compound	space group	case	measured	method	mean atomic volume [Å^3/atom]
monoclinic SnTiO3	P2_1/m	-2.4% isotropic strain within the (010) plane	-	rVV10	14
monoclinic MgY2F8	C2/m	-	-	LDA	12
rhombohedral ScGeSbTe4	R3m	+1.5% isotropic strain within the (0001) plane	-	rVV10	32
Mn2AlB2 MAB phase	-	-	volume = 9.35 Å³/atom (diffraction)	MACE-MPA-0 (machine-learned potential)	9
monoclinic ScCuSe2	C2/m	-	-	PET-OMAD-S (machine-learned potential)	20
tetragonal CdNbAu2	P4/mmm	-	-	vdW-DF-C09	18
trigonal Mo4Si2CN	P-3m1	-	-	r2SCAN	13
orthorhombic TaTi3Mo4	Pmmm	-	-	HSE06	16